Al$_{3}$Co in Pm-3m; SevenNet-l3i5 (machine-learned potential); longitudinal speed of sound in a polycrystal: 6.649 km/s; transverse speed of sound in a polycrystal: 3.274 km/s; elastic Debye temperature: 459.0 K
Cl$_{3}$V in R-3; rVV10 (remark: not the ground state); volume: 22.4 Å³ per atom; vs measured: volume = 22.62 Å³/atom (diffraction)
zinc-blende CdSe in F-43m, at 4 GPa; PBEsol+D3(BJ) (remark: without LO-TO splitting); highest zone-center phonon: 211 cm⁻¹; vs measured: CdSe (zincblende, F-43m) at ambient pressure: zone-centre TO phonon = 169 cm⁻¹ (300 K)
As$_{4}$Nb$_{2}$P$_{3}$SbTa$_{2}$ in Cm, -1% biaxial strain in the (010) plane; DFT-PBEsol; volume: 17.3 Å³ per atom
orthorhombic N$_{2}$SiZn in Pna2$_{1}$, +2% biaxial strain in the (010) plane, other dimensions held; DFT-PBE; lowest optical phonon at the zone centre (negative if imaginary): 133.8 cm⁻¹; mean electronic relative permittivity: 5.252; long-wavelength refractive index (mean over directions): 2.292; vs measured: N2SiZn (Pna21): refractive index = 2.18 (film, at 676.4 nm, in the basal plane, TM guided mode, assumed to be n_y)
Cr$_{2}$MnO$_{4}$ in F-43m, +2% biaxial strain in the (001) plane; DFT-PBEsol; magnetic moment: 0.86 μB per atom; vs measured: unstrained Cr2MnO4 (spinel, Fd-3m): saturation moment per atom = 0.171 μB
B$_{2}$Ti in P6/mmm, on the lattice of HfB2; DFT (r2SCAN); density of states within about 0.2 eV of the Fermi level: 0.149 states/eV per atom
CLi$_{4}$O$_{6}$Zr in C2; DFT-PBEsol; calculated smallest direct gap: 4.325 eV
NbO$_{6}$Pb$_{2}$Sb in Amm2; DFT-PBE (remark: doubtful); lattice constant c: 7.624 Å
Dy$_{4}$MgMn in F-43m; DFT-PBE; formation energy: 0.03 eV per atom
C$_{5}$Si$_{3}$Sn$_{2}$ in P3m1; PET-OMat-S (machine-learned potential); shear modulus (Hill average): 124.5 GPa; Young's modulus (Hill average): 297.6 GPa; elastic constant C11: 337.9 GPa; elastic constant C12: 76.86 GPa; elastic constant C13: 57.82 GPa; elastic constant C33: 408.1 GPa
Fe2Co3Ni in Cm; DFT-PBE; density of states at the Fermi level: 0.969 states/eV per atom; spin polarisation near the Fermi level: -69.42 %; largest spin moment on one atom: 2.633 μB